Simulation summary

As measured, As4S3 (Pnma) at ambient pressure has a volume of 26.28 Å³/atom (diffraction). Within HSE06+D3, dimorphite (As4S3) [Pnma] (at 2 GPa) is found to have a volume of 24 Å³/atom. Within SevenNet-0 (machine-learned potential), Hf2CoSi2 [C2/m, #12] is found to have a volume of 16 Å³/atom. AsBi [C2/m, #12] was studied in r2SCAN meta-GGA (remark: doubtful: it relaxed to a cell whose proportions differ from the given one's by over 8%), where its volume equals 31 Å³/atom. Pd8CuAg [P4/m, #83] was studied in EAM (force field), where its volume equals 15 Å³/atom. In the lab, TiO2 (I41/amd) shows a volume of 11.35 Å³/atom (298 K, diffraction). anatase TiO2 [I41/amd, #141] was studied in mBEEF, where its volume equals 11 Å³/atom. Within DFT (PBEsol), MgLa2CoO6 [R-3, #148] (uniaxial [0001] strain of -0.8%) is found to have a volume of 11 Å³/atom. Experimentally, Mn5Si2 (P41212) has a volume of 12.35 Å³/atom (diffraction). Mn5Si2 [C2/m, #12] was studied in DFT (PBEsol), where its volume equals 11 Å³/atom. CTe2 [P42/mnm, #136] was studied in optB88-vdW, where its volume equals 37 Å³/atom. Within PET-OMat-S+D3(BJ) (machine-learned potential), CH4N2Se [Pmc21] is found to have a volume of 12 Å³/atom. Sc4SeTe2 [R-3m, #166] (ε_biax = +1% in the (11-20) plane) was studied in PET-OMat-S (machine-learned potential), where its volume equals 25 Å³/atom. Al4PAs3 [Amm2, #38] was studied in r2SCAN meta-GGA, where its volume equals 22 Å³/atom. Within PET-MAD-S 1.6+D3(BJ) (machine-learned potential), CuInSi2O6 [R3, #146] is found to have a volume of 10 Å³/atom. Within rev-vdW-DF2, VMoS2Te2 [R3m] is found to have a volume of 21 Å³/atom. Within DFT (PBEsol), Ta4B3P [R-3m, #166] is found to have a volume of 13 Å³/atom. Within EAM (force field), Co3PdNi4 [Pmm2] is found to have a volume of 12 Å³/atom. Experimentally, TiAu (Pm-3m) at ambient pressure has a volume of 17.23 Å³/atom (diffraction). Within r2SCAN meta-GGA, CsCl-type TiAu (under 2.5 GPa pressure) is found to have a volume of 17 Å³/atom. Within r2SCAN meta-GGA, Pd2CuSn4 [R-3m, #166] (ε_biax = +3% in the (11-20) plane) is found to have a volume of 21 Å³/atom. Ga2SeS [R3m, #160] (ε_biax = +2% in the (0001) plane) was studied in r2SCAN+D3(BJ), where its volume equals 24 Å³/atom. CdGa2 [I4/mmm, #139] was studied in DFT-LDA, where its volume equals 19 Å³/atom. Within HSE06+D3, C2H6Hg [P21/c, #14] (under 2 GPa pressure) is found to have a volume of 10 Å³/atom. ScRh4Al3 [Pmmm, #47] was studied in PET-OMat-S (machine-learned potential), where its volume equals 14 Å³/atom. Mg2Hf2Sc [I4/mmm, #139] was studied in r2SCAN meta-GGA, where its volume equals 22 Å³/atom. Within PET-OMat-S (machine-learned potential), Ag2ZnSnS4 [P2] is found to have a volume of 24 Å³/atom. Cu2HgGeSe3Te [Cm, #8] (uniaxial [010] strain of +2.4%) was studied in DFT (PBEsol), where its volume equals 24 Å³/atom.